(001)-oriented arsenopyrite-type RuSbTe surface in P2₁/c, film thickness 6.1 Å by GGA-PBEsol -> average nearest-neighbor distance 2.529 angstrom, slab thickness between the outermost nuclei 4.130 angstrom, shortest interatomic distance 2.507 angstrom
β-Si3N4 in P63/m, neutral N vacancy (site 1 of 2), 28-atom cell by PW91 -> largest local magnetic moment (spin contribution) 0.101 μB
MnZn in Pm3̄m by GGA-PBEsol -> lattice parameter along the a axis 2.940 angstrom, mass density 7.858 g/cm3, average nearest-neighbor distance 2.547 angstrom, shortest interatomic distance 2.547 angstrom; vs experimental value: a = 3.07 Å (diffraction)
(010)-oriented HfTiVN₃ surface in Imm2, film thickness 4.4 Å by GGA-PBE (remark: doubtful) -> largest local magnetic moment (spin contribution) 0.756 μB
Lu₄ScGaAl₂O₁₂ in R3 by GGA-PBEsol -> atomic volume 11.4 Å³/atom
Nb₄CN₃ in Cmm2 by LDA -> lattice parameter along the a axis 5.662 angstrom, unit-cell parameter b 5.885 angstrom, lattice parameter c 5.092 angstrom
AuCrV₂O₇ in C2 by PBE+U -> largest local magnetic moment (spin contribution) 2.897 μB
Al₅BP₆ in Cm, neutral Al interstitial, 36-atom simulation cell by GGA-PBE -> calculated largest eigenvalue gap in the neighborhood of the Fermi level 0.339 eV, calculated gap between the highest occupied and lowest unoccupied levels 0.000 eV
(112̄0)-oriented PbGe surface in R3̄m, film thickness 5.1 Å by LDA -> surface formation energy 0.46 J m-2
ordered InP₀.₅As₀.₅ in Pmn2₁ by GGA-PBEsol -> heat of formation -0.19 eV/atom
Heusler VMn₂Al in Fm3̄m by GGA-PBEsol (remark: doubtful) -> DOS within ~0.2 eV of EF 0.720 states/eV per atom, average band velocity magnitude at EF 2.239 10⁵ m/s, spin polarization near EF -90.74 %, largest local magnetic moment (spin contribution) 1.324 μB; vs experimental value: ordered moment = 1.5 μB (L21, for Mn, 298 K, neutron powder diffraction)
kesterite-type CZTS, neutral vacant Sn site, 32-atom simulation cell by GGA-PBE -> calculated gap between the highest occupied and lowest unoccupied levels 0.000 eV
ordered Cd₀.₂₅Zn₀.₇₅Se in P4̄3m, In replacing Cd, 1 in every 4 substituted by SevenNet-l3i5 (machine-learned potential) -> substitutional energy 0.02 eV
TaWCN in Pmm2, Bi substituting for Ta, 25% Bi by GGA-PBE -> DOS within ~0.4 eV of EF 0.286 states/eV per atom
SnPt3S8 in P-3m1, sheet, 2 layers by PBE+D3(BJ) (remark: doubtful) -> average electron effective mass 0.39 m0
YP in Fm-3m, (001) surface, 22.4 Å film by PBE+SOC -> DOS within ~0.2 eV of EF 0.096 states/eV per atom
HfW₅N₆ in P3̄1m by GGA-PBE -> DOS within ~0.4 eV of EF 0.430 states/eV per atom
Co₃Ni₃Sn₄TeS₃ in Cm by r²SCAN -> atomic volume 16.5 Å³/atom
GeSi₁₁ in Cm, neutral vacant Si site (site 1 of 11), 36-atom simulation cell by r²SCAN -> calculated gap between the highest occupied and lowest unoccupied levels 0.000 eV
(010)-oriented YSc₂InN₄ surface in C2/m, film thickness 4.9 Å by PET-MAD-S 1.6+D3(BJ) (machine-learned potential) -> surface formation energy 2.95 J m-2
(112̄0)-oriented MgCd₂SeTe₂ surface in P3m1, film thickness 9.1 Å by WC -> E_vac − E_CBM 3.80 eV
G-phase Zr₆Co₇Al₁₆, neutral Zr antisite on the Co site (site 1 of 2), 29-atom simulation cell by GGA-PBEsol -> average outward displacement of the defect's nearest neighbors 0.175 angstrom, maximum change in position of a host atom 0.175 angstrom
vanadium(III) oxychloride (VOCl) in Pmmn by PBE+D3(BJ) -> lattice parameter along the a axis 3.327 angstrom, unit-cell parameter b 3.744 angstrom, lattice parameter c 7.770 angstrom, mass density 3.514 g/cm3, average nearest-neighbor distance 2.081 angstrom, mean layer spacing 7.770 angstrom; vs experimental value: a = 3.3, b = 3.78, c = 7.91 Å (diffraction, on the paper's own axes), density = 3.44 g/cm³ (FeOCl type, 293 K, pycnometry)
TiMoWNiGe₈ in Pm by GGA-PBE -> atomic volume 16.3 Å³/atom
AgHgTeI in Pmma by GGA-PBEsol -> heat of formation -0.23 eV/atom
(010)-oriented Al₃As₂Sb surface in Imm2, film thickness 18.8 Å by PBE+D3(BJ) -> E_vac − E_CBM 4.30 eV
In2AlAsSb2 in Imm2, under -4.5% of biaxial strain in the (001) plane ({001} on the underlying tetragonal axes) by GGA-PBE -> calculated gap between the highest occupied and lowest unoccupied levels 0.000 eV
dhcp Co in P63/mmc, (0001) surface, 13.9 Å film by LDA -> total magnetic moment per atom 1.58 μ_B/atom
Mg2AsI in R3m, (11-20) surface, 6.6 Å film by GGA-PBE (remark: doubtful: the cell's symmetry or starting geometry may have kept it from a lower structure) -> ionization potential 4.91 eV
WP2 in C2/m, (100) surface, 11.2 Å film by r²SCAN -> DOS within ~0.2 eV of EF 0.431 states/eV per atom
(010)-oriented orthorhombic lanthanum tantalate surface, film thickness 7.3 Å by GGA-PBE (remark: doubtful: it includes the strain energy of another functional's geometry) -> surface formation energy 0.73 J m-2
ordered Hf₀.₂₅Ti₀.₇₅Si₂ in C222 by r²SCAN -> DOS within ~0.4 eV of EF 0.307 states/eV per atom